{"formula": "4H-SiC", "sg": "P63mc", "case": "+2% uniaxial strain along [0001]", "xc": "DFT-PBEsol", "hole mass (harmonic mean over directions) [m_e]": 0.683, "measured": "unstrained SiC (4H, P63mc): hole mass 1 m_e (density-of-states)"}
{"formula": "CuNiZn₂", "sg": "Pmmm, #47", "case": "(010) plane strained biaxially by -1.2%", "xc": "vdW-DF-cx", "remark": "without LO-TO splitting", "highest zone-center phonon frequency [cm-1]": 260}
{"formula": "monoclinic P₂W", "case": "uniaxially strained by +3% along [010]", "xc": "DFT-PBEsol", "lattice constant a [Å]": 8.443, "lattice constant b [Å]": 3.244, "lattice constant c [Å]": 7.397, "density [g/cm³]": 9.242, "mean distance to the nearest neighbour [Å]": 2.385, "shortest distance from P to its first shell of neighbours [Å]": 2.194, "measured": "P2W (alpha, monoclinic OsGe2-type, C2/m): a = 8.49, b = 3.162, c = 7.456 Å (single crystal, single-crystal X-ray diffraction, on the paper's own axes); unstrained P2W (α, C2/m): density 9.3 g/cm³"}
{"formula": "ScGaO3", "sg": "R3c", "case": "on the lattice of InGaO3", "xc": "DFT-PBE", "mean distance to the nearest neighbour [Å]": 2.003, "mean distance from the Sc site to its 6 nearest neighbours [Å]": 2.159}
{"formula": "CrIr₃Si₄", "sg": "R3, #146", "xc": "DFT-PBE", "net magnetic moment [μB/atom]": 0.08}
{"formula": "InNa", "sg": "Pm3̄m, #221", "xc": "PBE+D3(BJ)", "volume [Å³/atom]": 25.4, "measured": "InNa (Fd-3m): volume 24.63 Å³/atom (diffraction)"}
{"formula": "ordered Hf₀.₅Ti₀.₅Ge", "sg": "Amm2, #38", "xc": "DFT-PBEsol", "volume [Å³/atom]": 16.9}
{"formula": "Co₃Ru₃TaW", "sg": "P4mm, #99", "xc": "DFT-r2SCAN", "theoretical band gap [eV]": 0.00}
{"formula": "InSbSe₂Te", "sg": "R3m, #160", "xc": "DFT (LDA)", "lowest optical phonon at the zone centre (negative if imaginary) [cm⁻¹]": 47.83}
{"formula": "CMoN₂Ti₂", "sg": "P3̄m1, #164", "case": "uniaxially strained by +0.8% along [11̄00]", "xc": "DFT-r2SCAN", "mean transverse strain [%]": -0.204}
{"formula": "Ni₅Ti", "sg": "F4̄3m, #216", "xc": "DFT (LDA)", "volume [Å³/atom]": 11.0}
{"formula": "ordered MoSe₀.₅S₁.₅", "sg": "P3m1, #156", "case": "(0001) plane strained biaxially by +0.8%", "xc": "DFT (LDA)", "hole mass (harmonic mean over directions) [m_e]": 0.772}
{"formula": "BrCsGeI₂", "sg": "C2, #5", "xc": "DFT-PBE", "hole mass (harmonic mean over directions) [m_e]": 0.362, "energy relative to the Pmmm order [meV/atom]": 7.748}
{"formula": "Ti6CN5", "sg": "C2/m", "case": "+0.75% biaxial strain in the (100) plane", "xc": "GFN1-xTB (tight binding)", "energy relative to the unstrained cell [meV/atom]": 1.473, "mean in-plane stress, positive in tension [GPa]": 3.018}
{"formula": "ordered Ba₀.₅Sr₀.₅TiO₃", "sg": "Fm3̄m, #225", "xc": "r2SCAN+rVV10", "shear modulus (Hill average) [GPa]": 123.1, "Young's modulus (Hill average) [GPa]": 303.3, "elastic constant C11 [GPa]": 341.9, "elastic constant C12 [GPa]": 112.2, "elastic constant C44 [GPa]": 128.8}
{"formula": "Ga₄N", "sg": "Pm3̄m, #221", "xc": "DFT-PBEsol", "formation energy [eV/atom]": 0.36}
{"formula": "Ba₂O₆OsZr", "sg": "Fm3̄m, #225", "case": "at 1.5 GPa", "xc": "DFT-PBE", "remark": "doubtful: the average over energy may be far from the value at the Fermi level itself, and can even change the other way", "spin polarisation near the Fermi level [%]": -64.02}
{"formula": "Ba₂O₆PbTi", "sg": "P4/mmm, #123", "case": "at 15 GPa", "xc": "RPBE", "theoretical band gap [eV]": 0.56}
{"formula": "ordered Sn₁.₅Si₀.₅C", "sg": "Cm, #8", "xc": "DFT-PBEsol", "formation energy [eV/atom]": 0.56}
{"formula": "Al₂GaN₃", "sg": "Cm, #8", "case": "Cm ordering, 39% unlike pairs", "xc": "MACE-MPA-0 (machine-learned potential)", "volume [Å³/atom]": 11.0}
{"formula": "hcp Pd", "sg": "P63/mmc", "xc": "DFT-PBE", "volume [Å³/atom]": 15.4, "measured": "Pd (Fm-3m): volume 14.71 Å³/atom (diffraction)"}
{"formula": "FeNi", "sg": "R3̄m, #166", "xc": "DFT-PBEsol", "volume [Å³/atom]": 10.7, "measured": "FeNi (P4/mmm): volume 11.49 Å³/atom (diffraction)"}
{"formula": "tetragonal O₃PbTi", "xc": "GW (G0W0@LDA)", "theoretical band gap [eV]": 3.49}
{"formula": "beta-AlCuO₂", "case": "(010) plane strained biaxially by +2%", "xc": "DFT-PBEsol", "lattice constant a [Å]": 5.314, "lattice constant b [Å]": 6.196, "lattice constant c [Å]": 5.402, "density [g/cm³]": 4.576, "mean distance to the nearest neighbour [Å]": 1.827, "shortest distance from Al to its first shell of neighbours [Å]": 1.777, "measured": "unstrained AlCuO2 (rhombohedral, R-3m): density 5.104 g/cm³ (X-ray)"}